| crystal | symmetry | case | method | remark | result | experimental value |
|---|---|---|---|---|---|---|
| Ba3CaLa2N4 | Pm, #6 | at 4.5 GPa | r²SCAN | - | lattice constant a 6.428 Å; lattice constant b 3.704 Å; cell parameter along the c axis 9.997 Å; density ρ 5.607 g cm⁻³; average distance from each atom to its closest neighbor 2.554 Å; d_min(La–first shell) 2.583 Å | - |
| Mn6FeGaO2 | Fm-3m, #225 | - | r²SCAN | - | lattice constant a 8.015 Å; density ρ 6.285 g cm⁻³; average distance from each atom to its closest neighbor 2.170 Å | - |
| V3Rh2Pt | P4/mmm, #123 | - | r²SCAN | - | lattice constant a 2.704 Å; cell parameter along the c axis 11.16 Å; density ρ 11.26 g cm⁻³; average distance from each atom to its closest neighbor 2.651 Å | - |
| MnCo4In3 | R-3m, #166 | +1.5% biaxial strain in the (0001) plane | PBEsol | - | lattice constant a 4.320 Å; cell parameter along the c axis 20.81 Å; density ρ 9.410 g cm⁻³; average distance from each atom to its closest neighbor 2.534 Å; d_min(Mn–first shell) 2.534 Å; longest Mn–neighbour distance in the first coordination sphere 2.638 Å | - |
| Ca4RuO6 | R-3c | - | r²SCAN | - | lattice constant a 9.376 Å; cell parameter along the c axis 11.09 Å; density ρ 4.216 g cm⁻³; average distance from each atom to its closest neighbor 2.148 Å; d_min(O–first shell) 2.016 Å; longest O–neighbour distance in the first coordination sphere 2.016 Å | - |
| Co6SiSb | P4/mmm | -1.5% uniaxial strain along [001] | PBEsol | - | lattice constant a 3.577 Å; cell parameter along the c axis 6.922 Å; density ρ 9.440 g cm⁻³; average distance from each atom to its closest neighbor 2.428 Å; d_min(Si–first shell) 2.394 Å; longest Si–neighbour distance in the first coordination sphere 2.529 Å | - |
| Ba2Bi2O5 | P21/c, #14 | at 1.5 GPa | r²SCAN | - | lattice constant a 7.324 Å; lattice constant b 7.541 Å; cell parameter along the c axis 6.052 Å; density ρ 7.806 g cm⁻³; average distance from each atom to its closest neighbor 2.205 Å; d_min(O–first shell) 2.068 Å | Ba2Bi2O5 (P21/c): a = 7.341, b = 7.579, c = 6.072 Å (synchrotron X-ray and neutron powder diffraction, on the paper's own axes) |
| SnHg3S4 | Fmm2, #42 | - | PBEsol | - | lattice constant a 8.515 Å; lattice constant b 8.515 Å; cell parameter along the c axis 12.00 Å; density ρ 6.481 g cm⁻³; average distance from each atom to its closest neighbor 2.582 Å | - |
| SrPd2GeP | I4mm, #107 | - | r²SCAN | - | lattice constant a 4.329 Å; cell parameter along the c axis 9.998 Å; density ρ 7.162 g cm⁻³; average distance from each atom to its closest neighbor 2.625 Å | - |
| Pb2Sn2SSe3 | P4mm, #99 | - | PBEsol | - | lattice constant a 4.227 Å; cell parameter along the c axis 11.96 Å; density ρ 7.157 g cm⁻³; average distance from each atom to its closest neighbor 2.938 Å | - |
| platinum diselenide (PtSe2) | R-3m, #166 | - | r2SCAN+rVV10 | - | lattice constant a 3.713 Å; cell parameter along the c axis 33.27 Å; density ρ 8.854 g cm⁻³; average distance from each atom to its closest neighbor 2.513 Å | PtSe2 (P-3m1): density = 9.53 g/cm³ |
| MnPd11 | Immm, #71 | +0.8% biaxial strain in the (001) plane | PBEsol | not the ground state | lattice constant a 3.896 Å; lattice constant b 7.808 Å; cell parameter along the c axis 11.47 Å; density ρ 11.67 g cm⁻³; average distance from each atom to its closest neighbor 2.703 Å; d_min(Pd–first shell) 2.692 Å | - |
| scheelite-type BaWO4 | I41/a | -1.5% biaxial strain in the (001) plane | r²SCAN | - | lattice constant a 5.568 Å; cell parameter along the c axis 12.87 Å; density ρ 6.414 g cm⁻³; average distance from each atom to its closest neighbor 1.951 Å; d_min(W–first shell) 1.792 Å; longest W–neighbour distance in the first coordination sphere 1.792 Å | unstrained BaWO4 (tetragonal, I41/a): a = 5.64, c = 12.689 Å, density = 6.4 g/cm³ |
| SiO2 | Ia-3d | -1.5% biaxial strain in the (111) plane | PBEsol | - | lattice constant a 13.49 Å; density ρ 1.950 g cm⁻³; average distance from each atom to its closest neighbor 1.614 Å; d_min(O–first shell) 1.611 Å; longest O–neighbour distance in the first coordination sphere 1.622 Å; out-of-plane strain normal to (111) 1.158 % | unstrained SiO2 (amorphous, fused quartz fiber): density = 2.2 g/cm³ |
| KSbI4 | C2/m | +1.5% biaxial strain in the (100) plane | HSE06+D3 | - | lattice constant a 13.92 Å; lattice constant b 4.529 Å; cell parameter along the c axis 8.836 Å; density ρ 4.108 g cm⁻³; average distance from each atom to its closest neighbor 3.105 Å; d_min(I–first shell) 2.997 Å | - |
| CaCdO2 | P4/nmm, #129 | - | r²SCAN | - | lattice constant a 3.369 Å; cell parameter along the c axis 9.422 Å; density ρ 5.728 g cm⁻³; average distance from each atom to its closest neighbor 2.333 Å | - |